Simulation summary

Nb3GaSi (Pmc21), (121) surface / the study of adsorption in HSE06+D4 (starting from r2SCAN's structures) (remark: on one of two sides that nearly tie) / hydrogen adsorption energy E_ads at the HSE06-D4 level: -1.498 eV
Lu3Pd4 (R-3), (14-50) surface / r2SCAN+rVV10 / surface energy γ: 1.51 J/m2
Ba2GeO4 (Pna21) / r2SCAN / net magnetic moment μ: 0.00 μ_B/atom
Ta₁₁V₄ (P4₂/mnm) / r2SCAN / D_calc: 14.24 g/cm^3 / E_compound − E_competing phases: 40 meV per atom / cohesive energy (E_coh): 7.10 eV per atom / electronic density of states at the Fermi level N(EF): 0.78 per eV per atom
A15 Nb₃Te / r2SCAN+rVV10 / net magnetic moment μ: 0.00 μ_B/atom
Mg₂Ti₄O₉ (P3̄c1) / r2SCAN (remark: the magnetic order is undecided) / net magnetic moment μ: 0.13 μ_B/atom
LuPt (Pnma), (1 0 0) face / r2SCAN / surface energy γ: 1.51 J/m2
magnesite (MgCO3) (R-3c) / r2SCAN / mean atomic volume: 9.3 Å^3/atom [experimental value: volume = 9.30 Å³/atom (diffraction)]
NaLa₂₀Ag₃S₃₂ (I4̄) / r2SCANh / net magnetic moment μ: 0.00 μ_B/atom
Ag₈Hg₁₆AuIn₇Se₃₂ (P1) / r2SCAN+rVV10 / net magnetic moment μ: 0.00 μ_B/atom
Hf2CuGe4 (Cmcm) / r2SCAN / net magnetic moment μ: 0.00 μ_B/atom
HgTe (P3221) / HSE06+D3 / net magnetic moment μ: 0.00 μ_B/atom